First-principles data

At the GGA-PBEsol level, a neutral Au_Fe center (next to 8 Fe and 4 Pt) in AuFe₆Pt (P4/mmm, tetragonal) (32-atom supercell, referenced to the pure elements) shows a defect formation enthalpy ΔH_f of 0.24 eV.
At the GGA-PBEsol level, a 2D form of S₆Sn₂Zr shows a mean 2D Young's modulus of 56.10 N/m.
At the GGA-PBEsol level, the (11-20) surface of ZnGeN2 (P3m1) (9.6 Å film) (remark: doubtful: the gap is so narrow that the bands may be crossed or inverted) shows a computed min. direct gap of 0.050 eV. In experiments on bulk ZnGeN2 (Pna21), the band gap is 3.2 eV.
According to GGA-PBE, Al2PAs (R3m) (remark: without LO-TO splitting) has a highest Γ-point phonon frequency of 409 cm-1.
At the PBE+D3 level, a film with its surfaces parallel to the (112̄0) planes of ordered Cd₀.₂₅Zn₀.₇₅S (thickness ≈ 8 Å, indices referred to the ordered cell, Se substituted for the outermost S) shows a conduction band minimum below the vacuum level of 3.89 eV.
According to GGA-PBEsol, a P_O center (next to 1 Mg and 3 Mo) in majindeite (Mg₂Mo₃O₈) (1-in-16 replacement) (remark: doubtful: the cell's symmetry or starting geometry may have kept it from a lower structure) has a DOS near E_F (about ±0.4 eV) of 0.266 states/eV per atom.
According to r2SCAN+rVV10, the (110) facet of MoReS₂Te₂ (Imm2, orthorhombic) (5.0 Å thick) has a DOS near E_F (about ±0.2 eV) of 0.482 states/eV per atom.
At the HSE level, the (110) facet of B1 sodium bromide (10.5 Å thick) shows a computed VBM–CBM gap of 4.81 eV. Experimentally, bulk NaBr (NaCl structure, Fm-3m) has a band gap of 7.5 eV (approximate value).
At the GGA-PBEsol level, the (112̄0) facet of CNb₂Sb MAX phase (8.3 Å thick) shows a workfunction of 4.14 eV.
At the B3LYP level, GeSi₁₁ (P3m1, trigonal) shows a computed width of the largest electronic gap close to E_F of 1.643 eV and a computed energy of the lowest unoccupied state relative to the highest occupied state of 1.643 eV.
At the GGA-PBE level, the (0001) surface of Ni3Sn (P63/mmc) (10.6 Å film) shows a surface energy per unit area of 1.36 J m-2.
According to DFT-LDA, a film with its surfaces parallel to the (112̄0) planes of strontium nitride fluoride (slab thickness ca. 8 Å, Miller indices {110} in the underlying cubic lattice, Br substitution at the outermost F positions) has a computed min. direct gap of 0.720 eV.
At the r²SCAN level, a neutral Nb vacancy in VNbC2 (R-3m) (28-atom cell, from the pure elements) shows a defect formation enthalpy ΔH_f of 4.27 eV.
According to GGA-PBEsol, a Nb_Hf center in hafnium orthosilicate (I4₁/amd, tetragonal) (1-in-6 replacement) has a lattice constant a of 6.566 angstrom, a lattice constant c of 5.944 angstrom, a mean dopant-site bond length (CN = 8) of 2.159 angstrom and a lattice volume change on a per-atom basis of -0.144 %.
At the HSE03 level, a film with its surfaces parallel to the (110) planes of indium(III) nitride (thickness t ≈ 8 Å) shows a computed VBM–CBM gap of 0.00 eV.
At the GGA-PBE level, a neutral V_In center (site 1 of 2) in AlGaIn₂N₄ (P3m1, trigonal) (32-atom supercell, referenced to the pure elements) shows a defect formation enthalpy ΔH_f of 5.62 eV.
At the PBE+D3 level, a 2D form of Ga₆SSe₂Te₃ (remark: doubtful: the cell and its end members may not have kept one structure) shows an alloy formation energy referenced to the corresponding Ga₂TeSe and Ga₂TeS sheets of -1.794 meV atom⁻¹.
At the optB88-vdW level, a neutral V_Si center (site 3 of 4) in ordered Hf₀.₂₅Ti₀.₇₅Si (Pm, monoclinic) (32-atom supercell, referenced to the pure elements) (remark: doubtful: it includes the strain energy of another functional's geometry) shows a defect formation enthalpy ΔH_f of 2.47 eV.
According to revPBE, the (001) facet of KMnS₂ (C2/c, monoclinic) (4.9 Å thick) (remark: doubtful: it includes the strain energy of another functional's geometry) has a surface energy per unit area of 0.16 J m-2.
At the GGA-PBEsol level, ordered Sn₀.₂₅Ge₀.₃₇₅Si₀.₃₇₅ (Cm, monoclinic) shows an enthalpy of formation of 0.09 eV/atom.
According to GGA-PBE, a Bi_Pb center in PZT 50/50 (I4mm, tetragonal) (12.5% Bi substitution) has a lattice constant a of 5.726 angstrom, a lattice constant c of 8.577 angstrom, a mean dopant-site bond length (CN = 4) of 2.310 angstrom and a lattice volume change on a per-atom basis of -0.095 %.
At the PBE+D4 level, a 2D form of cadmium(II) chloride (R3̄m, rhombohedral) (number of layers: 1) shows a computed VBM–CBM gap of 3.99 eV. Experiment gives bulk CdCl2 (R-3m) a band gap of 6.4 eV (single crystal, near-normal-incidence reflectance).
At the HSE06@PBE level, a Cd_Mg center in H₃Mg₃N (Pm3̄m, cubic) (1-in-12 replacement) shows a computed width of the largest electronic gap close to E_F of 3.535 eV and a computed energy of the lowest unoccupied state relative to the highest occupied state of 3.535 eV.
At the GGA-PBEsol level, Ti3IrSi4 (Pm) shows a DOS near E_F (about ±0.4 eV) of 0.560 states/eV per atom.